Simulation summary

Experiment gives FeSb3 (skutterudite, Im-3) a Debye temperature of 245 K (film, from elastic constants, nuclear inelastic scattering). Within DFT-PBEsol, FeSb3 [Im-3] is found to have an elastic stiffness constant C44 of 36.01 GPa, a max. atomic spin moment ms of 0.897 Bohr magnetons, a Poisson's ratio (Hill) of 0.277, a longitudinal wave velocity of the polycrystalline aggregate of 4.532 km/s, a transverse acoustic velocity vT in polycrystalline form of 2.516 km/s and a Debye temperature ΘD from the average sound velocity of 292.8 K.

Within SevenNet-l3i5 (machine-learned potential), CuAu-ordered GaInSb2 [P-4m2] is found to have an elastic stiffness constant C44 of 17.43 GPa, a Poisson's ratio (Hill) of 0.302, an empirically predicted hardness HV of 2.242 GPa, a longitudinal wave velocity of the polycrystalline aggregate of 3.121 km/s, a transverse acoustic velocity vT in polycrystalline form of 1.663 km/s and a Debye temperature ΘD from the average sound velocity of 172.3 K.

Within PET-MAD-S 1.6 (machine-learned potential), TlCsFBr [P4mm] is found to have an elastic stiffness constant C44 of 1.56 GPa.

FeAlBi2O6 [R3] was studied in MACE-MPA-0 (machine-learned potential) (remark: not the ground state), where its elastic stiffness constant C44 equals 41.17 GPa, its Poisson's ratio (Hill) equals 0.299, its longitudinal wave velocity of the polycrystalline aggregate equals 4.592 km/s, its transverse acoustic velocity vT in polycrystalline form equals 2.456 km/s and its Debye temperature ΘD from the average sound velocity equals 353.3 K.

Within PET-OMAD-S+D3(BJ) (machine-learned potential), Ga2PBr [R3m] is found to have an elastic stiffness constant C44 of 8.11 GPa and a Poisson's ratio (Hill) of 0.270.

Within DFT-PBE, L12 Au3Pd [Pm-3m] is found to have an elastic stiffness constant C44 of 40.38 GPa, a Poisson's ratio (Hill) of 0.427, a longitudinal wave velocity of the polycrystalline aggregate of 3.209 km/s, a transverse acoustic velocity vT in polycrystalline form of 1.146 km/s and a Debye temperature ΘD from the average sound velocity of 150.0 K.

Zr2HfN3 [P-3m1] was studied in PET-OMat-S (machine-learned potential), where its elastic stiffness constant C44 equals 113.8 GPa, its Poisson's ratio (Hill) equals 0.249, its longitudinal wave velocity of the polycrystalline aggregate equals 6.743 km/s, its transverse acoustic velocity vT in polycrystalline form equals 3.898 km/s and its Debye temperature ΘD from the average sound velocity equals 562.6 K.

Within PET-OMat-S (machine-learned potential), GeSi4C4Sn [P3m1] is found to have an elastic stiffness constant C44 of 75.15 GPa.